Calculated properties

formula  space group  case  method  E_f [eV per atom]  observed
trigonal Zn4Re2Te3O20  P-3  -  r2SCAN+rVV10  -1.42  -
cubic Ac4AsSe3  Pm-3m  -  r2SCAN  -2.09  -
ZrRuIrGa  Pmmm  -  HSEsol  -0.89  -
trigonal lanthanum aluminum carbide (La3Al8C8)  P-3m1  -  r2SCAN  -0.23  -
rhombohedral Sc-Ni-Bi compound Sc2NiBi2  R3m  -  HSE06+D3  -0.87  -
trigonal aluminum titanium sulfide (Al2TiS4)  P-3m1  -  r2SCAN+rVV10  -1.31  -
tetragonal CsNaHf2Ta32Bi4  P4mm  -  r2SCAN+rVV10  -0.02  -
monoclinic rubidium mercury carbide (Rb2Hg3C22)  P2/m  -  r2SCAN  -0.03  -
Y2Pd2O7  Fd-3m  -  r2SCAN+rVV10  -2.21  -
trigonal thallium gallium arsenide (TlGa11As12)  P3m1  -  r2SCAN  -0.40  -
monoclinic indium monoselenide  C2/c  ISPIN = 1  r2SCAN+rVV10  -0.53  InSe (R3m): formation enthalpy -118 kJ/mol (powder, 298 K, standard enthalpy from Barin's thermochemical tables)
hexagonal cesium tantalum tin antimonide (CsTa3SnSb4)  P6/mmm  -  r2SCAN+rVV10  -0.30  -